First-principles data

| compound | space group | measured | theory | result |
|---|---|---|---|---|
| HfZr3Pd4 | Pm | - | DFT-r2SCAN | reflectance (450 nm) 43 %; reflectance (550 nm) 52 %; reflectance (633 nm) 55 %; reflectance (650 nm) 55 % |
| hexagonal YbAuIn | P-62m, #189 | volume = 23.02 Å³/atom (diffraction) | DFT-r2SCAN | volume 23 Å³/atom |
| orthorhombic CoRh6Pt5 | Immm, #71 | - | DFT-r2SCAN | energy of formation 0.0 eV/atom |
| tetragonal Ca2AgNi2V3O12 | I41/acd, #142 | - | DFT-HSE06 | calculated band gap 3.6 eV |